Within r2SCAN, Cu16 Mg6 Si7 (space group Fm-3m) is found to have a volume of 13.4 Å³ per atom. As measured, it has a volume of 13.63 Å³/atom (diffraction).